Computed values

Pb2HfSnO6 [Pmm2] by DFT-r2SCAN => theoretical energy band gap 3.22 eV
HfZr2N3 [P-3m1] by PET-OMat-S (machine-learned potential) (remark: without LO-TO splitting) => highest Γ-point phonon frequency 508 cm-1
LiGaSe2 [R3m] by r²SCAN+D3(BJ) => theoretical Eg (direct) 0.261 eV [measured: LiGaSe2 (Pna21): band gap = 3.3 eV (powder, diffuse reflectance)]
hexagonal Mg2Ni [P6222] by WC => density of states within about 0.4 eV of the Fermi energy 0.492 states/eV per atom
Cs2SnGeBr6 [P4/m] by DFT-PBE (remark: doubtful: the gap is so narrow that the bands may be inverted) => CBM effective mass 0.08 m_0
GaInN₈Sc₂Y₄ [Cm], -3.6% (001) biaxial strain, out-of-plane dimension fixed by CHGNet 0.3.0 (machine-learned potential) => E_strain 39.97 meV atom⁻¹, mean in-plane stress (negative in compression) -14.57 GPa
MgPbZr2S6 [Pmm2] by DFT-PBEsol => V/N 27.1 Å3/atom
aluminum phosphide [R3̄m] by PET-MAD-S 1.6+D3(BJ) (machine-learned potential) => V/N 21.0 Å3/atom
GeNbSi₉W₄ [I4mm] by DFT (LDA) (remark: doubtful: it includes the strain energy of another functional's geometry) => ΔEf -0.40 eV per atom
cubic perovskite potassium manganese fluoride, ↑↓↑↓ spin stacking of (111) planes by DFT-PBEsol => net magnetization 0.00 μB per atom
F₃LiMn [R3̄] by DFT-PBE (remark: not the ground state) => net magnetization 1.00 μB per atom
YGaSe2H2 [Pmm2] by PET-MAD-S 1.6 (machine-learned potential) => ΔEf -0.61 eV per atom
WSeTe, sheet, +1% biaxial strain in its plane by r²SCAN+D3(BJ) (remark: doubtful) => valence band maximum below the vacuum level 5.52 eV
wurtzite indium nitride [P6₃mc], +0.5% isotropic strain within the (0001) plane by MACE-MPA-0 (machine-learned potential) => E_strain 0.560 meV atom⁻¹, mean in-plane stress (negative in compression) 1.102 GPa
C54 titanium disilicide [Fddd], [010] axis strained uniaxially by +0.75% by DFT-PBEsol => density of states within about 0.2 eV of the Fermi energy 0.365 states/eV per atom, E_strain 0.729 meV atom⁻¹, uniaxial normal stress (compression negative) 2.483 GPa
GeMoSiZr [Pmmm] by DFT-r2SCAN => density of states within about 0.2 eV of the Fermi energy 0.521 states/eV per atom, average Fermi velocity 5.765 10⁵ m/s
TaNbP2 [Pmm2], +2% uniaxial strain along [010] by DFT-PBE (remark: doubtful) => density of states within about 0.2 eV of the Fermi energy 0.106 states/eV per atom
BCoFe [Ima2], -1.5% isotropic strain within the (001) plane by DFT (LDA) => electron spin polarization in an energy window around EF -27.80 %, largest on-site spin moment 1.680 μB, E_strain 5.798 meV atom⁻¹, mean in-plane stress (negative in compression) -7.345 GPa
HgMgSe₂ [R3m], +1% isotropic strain within the (101̄0) plane by DFT (LDA) => V/N 27.0 Å3/atom
scotlandite (lead sulfite), [001] axis strained uniaxially by +2% by DFT-PBE => theoretical energy band gap 3.32 eV
Al₄As₂PSb [Pm], -3% (001) biaxial strain, out-of-plane dimension fixed by DFT-PBEsol => lowest Γ-point phonon frequency excluding acoustic modes (imaginary reported as negative) 38.87 cm-1
BCaNSi [P4/nmm] by PET-OMAD-S (machine-learned potential) => V/N 12.5 Å3/atom
Cd3ZnSe4 [Cm], +2% biaxial strain in the (010) plane, other dimensions held by Stillinger-Weber (force field) => E_strain 8.789 meV atom⁻¹, mean in-plane stress (negative in compression) 2.584 GPa
Mo₂W [Fmmm], [010] axis strained uniaxially by -2% by DFT-PBE => density of states within about 0.2 eV of the Fermi energy 0.589 states/eV per atom, E_strain 6.375 meV atom⁻¹, uniaxial normal stress (compression negative) -6.441 GPa